Crystal, Symmetry, System, Method, Volume [Å³ per atom], experimental value
PtCoGeSi, P21/m, -, PET-OMat-S (machine-learned potential), 14.3, -
chalcopyrite GaCuSe2, -, +1.2% biaxial strain in the (001) plane, r2SCAN, 22.1, "unstrained GaCuSe2 (I-42d): volume 21.76 Å³/atom (293 K, diffraction)"
Pb2ZrTiO6, P4mm, -, PBEsol, 13.5, -
MoNb5N6, Amm2, -, PET-OMAD-S (machine-learned potential), 10.3, -